Computed values

Q: What does r2SCAN give for Tl4Se5Te (I4/m) (at 1.5 GPa)?
A: The mean atomic volume is 27.1 Å³ per atom.

Q: What does HSE06 give for Ru4Co2PdNi intermetallic (Amm2) (remark: doubtful)?
A: The mean atomic volume is 13.3 Å³ per atom.

Q: What does PET-OMat-S (machine-learned potential) give for YAlGeO5 (Pbam) (+3% biaxial strain in the (010) plane)?
A: The mean atomic volume is 11.3 Å³ per atom.

Q: What does HSE06 give for Ba2FeCu3Ga10 intermetallic (Cm) (at 10 GPa)?
A: The mean atomic volume is 16.7 Å³ per atom.

Q: What does rev-vdW-DF2 give for PdAlF6 (palladium aluminum fluoride) (C2/m)?
A: The mean atomic volume is 12.2 Å³ per atom.

Q: What does PBEsol give for Sn6Ge2TeSe7 (I4/mmm)?
A: The mean atomic volume is 25.8 Å³ per atom.

Q: What does PBEsol give for Au4In intermetallic (Imma)?
A: The mean atomic volume is 18.0 Å³ per atom.

Q: What does PBEsol give for VRhCoIr (Pmmm) (+0.8% biaxial strain in the (001) plane)?
A: The mean atomic volume is 12.7 Å³ per atom.

Task: estimate the PBEsol result for Nb2Co3Cu intermetallic (R-3m) (+2% biaxial strain in the (10-10) plane).
Answer: mean atomic volume 12.8 Å³ per atom

Task: estimate the HSE06 result for Rb2LaYO4 (rubidium lanthanum yttrium oxide) (P2/m).
Answer: mean atomic volume 18.4 Å³ per atom

Task: estimate the EAM (force field) result for MoPd (Pmma) (+1.5% biaxial strain in the (100) plane).
Answer: mean atomic volume 16.7 Å³ per atom

Task: estimate the r2SCAN result for AgSbTe2 (Cmmm).
Answer: mean atomic volume 28.0 Å³ per atom
As measured, AgSbTe2 (P4/mmm) has a volume of 27.91 Å³/atom (293 K, diffraction).

Task: estimate the PBEsol result for Ag2ZnAsSeS3 (Cc).
Answer: mean atomic volume 22.4 Å³ per atom

Task: estimate the r2SCAN result for ZnAl2C (zinc aluminum carbide) (R-3m).
Answer: mean atomic volume 14.6 Å³ per atom

Task: estimate the PBEsol result for SnPbSi4CGe5 (R3) (+0.8% biaxial strain in the (0001) plane).
Answer: mean atomic volume 21.5 Å³ per atom

Task: estimate the PBEsol result for In8Ge3 (indium germanide) (C2/m) (+3.6% biaxial strain in the (001) plane).
Answer: mean atomic volume 23.4 Å³ per atom

Task: estimate the rVV10 result for C4Cl3CoO4Ge (R3) (at 1.5 GPa).
Answer: mean atomic volume 17.3 Å³ per atom

Task: estimate the r2SCAN result for La6CuAuAl6Si4 (P-62m).
Answer: mean atomic volume 22.4 Å³ per atom

Task: estimate the PET-OMat-S (machine-learned potential) result for PtTl2F6 (platinum thallium fluoride) (P-3m1) (-1.5% uniaxial strain along [1-100]).
Answer: mean atomic volume 17.7 Å³ per atom

Task: estimate the SevenNet-0 (machine-learned potential) result for V8Al (Immm).
Answer: mean atomic volume 13.7 Å³ per atom

Q: What does PBEsol give for Sc3AlIn2F14 (Imm2)?
A: The mean atomic volume is 13.5 Å³ per atom.

Task: estimate the HSE06 result for Ta4Ir (I4/m).
Answer: mean atomic volume 17.1 Å³ per atom

Q: What does PET-OMAD-S (machine-learned potential) give for orthorhombic calcium zirconate (+0.8% uniaxial strain along [010])?
A: The mean atomic volume is 12.8 Å³ per atom.
As measured, unstrained CaZrO3 (Pnma) has a volume of 12.87 Å³/atom (diffraction).

Task: estimate the r2SCAN result for TiMnO3-II (-0.8% biaxial strain in the (0001) plane).
Answer: mean atomic volume 10.6 Å³ per atom
When unstrained TiMnO3 (R-3) is measured, the volume is 10.89 Å³/atom (diffraction).

Task: estimate the LDA result for Si2H2Cl4 (P21/c).
Answer: mean atomic volume 20.2 Å³ per atom

Q: What does MACE-MPA-0 (machine-learned potential) give for In6AlGaSb8 (Amm2)?
A: The mean atomic volume is 34.4 Å³ per atom.

Task: estimate the r2SCAN result for Ni3AuSn2 intermetallic (P63/mmc) (-0.75% biaxial strain in the (0001) plane).
Answer: mean atomic volume 16.3 Å³ per atom

Task: estimate the PET-MAD-S 1.6 (machine-learned potential) result for Hf2Ti2NbN5 (R-3m) (+2.4% biaxial strain in the (0001) plane).
Answer: mean atomic volume 11.0 Å³ per atom

Q: What does HSE06+D3 give for beta-GaS (P63/mmc) (+0.75% uniaxial strain along [11-20])?
A: The mean atomic volume is 22.1 Å³ per atom.
In experiments on unstrained GaS (P63/mmc), the volume is 21.57 Å³/atom (diffraction).

Q: What does PBEsol give for Hf3Ta2AlC2 (P3m1)?
A: The mean atomic volume is 15.8 Å³ per atom.

Q: What does Stillinger-Weber (force field) give for Cd2HgZnS4 (cadmium mercury zinc sulfide) (P1)?
A: The mean atomic volume is 23.6 Å³ per atom.

Task: estimate the LDA result for Sc6Ru3Ir2 intermetallic (Immm).
Answer: mean atomic volume 16.8 Å³ per atom